DFT results

Within DFT-PBEsol, GeSi2N4 (space group No. 160) is found to have a volume of 8.8 Å³ per atom.
Within DFT-PBE, O3-NaCrO2 is found to have a volume of 10.5 Å³ per atom.
Cd4SSe3 (space group Cm) was studied in MACE-MPA-0 (machine-learned potential), where its volume equals 29.2 Å³ per atom.
TiMo7 (space group C2/m) (-1% uniaxial strain along [001]) was studied in PET-OMAD-S (machine-learned potential), where its volume equals 15.2 Å³ per atom.
PbSiGe2 (space group Cm) was studied in DFT-PBEsol, where its volume equals 26.6 Å³ per atom.
Ga3AlO6 (space group No. 148) was studied in DFT-PBEsol, where its volume equals 9.5 Å³ per atom.
Within PET-OMat-S (machine-learned potential), HgZnS2 (space group No. 156) (-1% biaxial strain in the (0001) plane) is found to have a volume of 23.1 Å³ per atom.
alpha-Li2O (+1% biaxial strain in the (111) plane) was studied in PET-MAD-S 1.6 (machine-learned potential), where its volume equals 8.1 Å³ per atom. In experiments on unstrained Li2O (Fm-3m), the volume is 8.22 Å³/atom (diffraction).
KBiCrO3 (space group No. 44) was studied in MACE-MPA-0 (machine-learned potential) (remark: doubtful: it relaxed to a cell whose proportions differ from the given one's by over 8%), where its volume equals 15.5 Å³ per atom.
Within SevenNet-l3i5+D3(BJ) (machine-learned potential), α-quartz-type CO2 (at 7.5 GPa) is found to have a volume of 7.2 Å³ per atom. Experimentally, CO2 (Pa-3) at ambient pressure has a volume of 14.82 Å³/atom (150 K, diffraction).
Within DFT (r2SCAN), CaCdZnSe3 (space group P3m1) is found to have a volume of 28.6 Å³ per atom.
Within MACE-MPA-0 (machine-learned potential), ScGa2AlO6 (space group No. 8) is found to have a volume of 11.1 Å³ per atom.
SrCaPCl (space group No. 123) was studied in DFT-PBEsol, where its volume equals 26.2 Å³ per atom.
Pb2HfSnO6 (space group No. 123) was studied in r²SCAN+rVV10, where its volume equals 13.7 Å³ per atom.
Ca3FeN3 (space group P63/m) (-0.5% biaxial strain in the (0001) plane) was studied in DFT-PBEsol, where its volume equals 15.3 Å³ per atom.
TiSnO4 (space group Cmmm) was studied in AM05, where its volume equals 11.3 Å³ per atom.
HgZnIn4O8 (space group F-43m) was studied in SevenNet-0 (machine-learned potential), where its volume equals 14.1 Å³ per atom.
LaYGa2O6 (space group P4/mmm) was studied in MACE-MPA-0 (machine-learned potential), where its volume equals 11.7 Å³ per atom.
NbOTe (space group No. 31) was studied in DFT-PBEsol, where its volume equals 17.6 Å³ per atom.
BN (space group No. 216) was studied in DFT-PBEsol, where its volume equals 5.9 Å³ per atom. Experimentally, BN (F-43m) has a volume of 5.91 Å³/atom (diffraction).
Within SevenNet-0+D3(BJ) (machine-learned potential), Ru2Si3 (space group No. 60) is found to have a volume of 13.6 Å³ per atom. Experiment gives it a volume of 13.45 Å³/atom (diffraction).
CoNiGeSi (space group P21/m) (+1% biaxial strain in the (010) plane) was studied in MACE-MPA-0 (machine-learned potential), where its volume equals 12.7 Å³ per atom.
Within DFT (LDA), rock-salt ScN is found to have a volume of 10.9 Å³ per atom. In the lab, it shows a volume of 11.39 Å³/atom (diffraction).
Within DFT-PBE, W2CO (space group No. 9) is found to have a volume of 10.7 Å³ per atom.
MgZn2In2O6 (space group No. 160) (+1.6% biaxial strain in the (0001) plane) was studied in DFT-PBEsol, where its volume equals 13.0 Å³ per atom.
TiCoAgAl (space group No. 99) (-1.2% biaxial strain in the (001) plane) was studied in WC, where its volume equals 14.0 Å³ per atom.
Within DFT (LDA), OsSb2 (space group No. 58) (+2% uniaxial strain along [100]) is found to have a volume of 20.9 Å³ per atom. In the lab, unstrained OsSb2 (Pnnm) shows a volume of 20.95 Å³/atom (diffraction).
Within MACE-MPA-0+D3(BJ) (machine-learned potential), Pb3HfTi2O9 (space group No. 8) is found to have a volume of 13.3 Å³ per atom.
VN (space group No. 186) (at 9 GPa) was studied in MACE-MPA-0 (machine-learned potential), where its volume equals 10.1 Å³ per atom. In the lab, VN (Fm-3m) at ambient pressure shows a volume of 8.79 Å³/atom (diffraction).
Al2AsSb (space group No. 160) (at 2 GPa) was studied in DFT-PBE, where its volume equals 26.0 Å³ per atom.
TaVMoSi6 (space group No. 3) was studied in DFT-PBE, where its volume equals 13.7 Å³ per atom.
Within DFT-PBEsol, Mg2TiSiO6 (space group No. 146) (-1.2% uniaxial strain along [11-20]) is found to have a volume of 9.2 Å³ per atom.